LDA gives barium tantalum sulfide (BaTa2S6) (space group P-31m) a cell volume per atom of 24.3 Å³/atom.
mBEEF gives TaSi3C4 (space group R3m) a cell volume per atom of 11.2 Å³/atom.
r²SCAN gives ordered ZrSiTe0.5Se0.5 (space group P4mm) a cell volume per atom of 20.9 Å³/atom.
HSE predicts that BaIn2PbO6 (space group R-3) has a cell volume per atom of 17.4 Å³/atom.
r²SCAN predicts that RbKCdTe2 (space group I-4m2) has a cell volume per atom of 39.6 Å³/atom.
OFR2 predicts that titanium hafnium carbide (Ti4HfC4) (space group I4/m) has a cell volume per atom of 11.7 Å³/atom.
PET-OMat-S (machine-learned potential) predicts that AlB3P2As2 (space group P3m1) (+1% biaxial strain in the (0001) plane) has a cell volume per atom of 14.9 Å³/atom.
HSE predicts that Lu4Se3O4 (space group Amm2) has a cell volume per atom of 17.2 Å³/atom.
PET-OMat-S (machine-learned potential) gives calcium tin lead telluride (Ca3Sn2PbTe6) (space group C2/m) a cell volume per atom of 33.4 Å³/atom.
r²SCAN gives Ag2CuAl intermetallic (space group Pmmm) a cell volume per atom of 15.2 Å³/atom.
PET-OMAD-S (machine-learned potential) predicts that 4H-SiC (space group P63mc) has a cell volume per atom of 10.4 Å³/atom. In experiments on SiC (R3m), the volume is 10.35 Å³/atom (diffraction).
optB86b-vdW gives RuB2 (space group Pmmn) (+0.5% biaxial strain in the (010) plane) a cell volume per atom of 9.1 Å³/atom. Experimentally, unstrained RuB2 (Pmmn) has a volume of 8.97 Å³/atom (diffraction).